{"compound": "Mo1 N3 V2", "space_group": "Immm", "system": "in the Ti2MoN3 lattice", "method": "DFT-PBE", "net magnetic moment μ [Bohr magnetons per atom]": 0.24}
{"compound": "rutile SnO2", "system": "+1.5% (001) biaxial strain", "experimental value": "unstrained SnO2 (rutile (cassiterite), P42/mnm): highest zone-centre phonon 773 cm⁻¹ (Raman)", "method": "PW91", "remark": "without LO-TO splitting", "ω_max(Γ) [cm-1]": 675}
{"compound": "ordered Si0.5Sn0.5", "space_group": "Imm2", "method": "DFT-PBE", "volume per atom [Å³/atom]": 27.8}
{"compound": "tetragonal K2SnCl6", "system": "+3.6% (001) biaxial strain", "method": "DFT-PBE", "energy relative to the unstrained structure [meV atom⁻¹]": 2.615, "average of the two in-plane principal stresses (tension taken as positive) [GPa]": 0.350}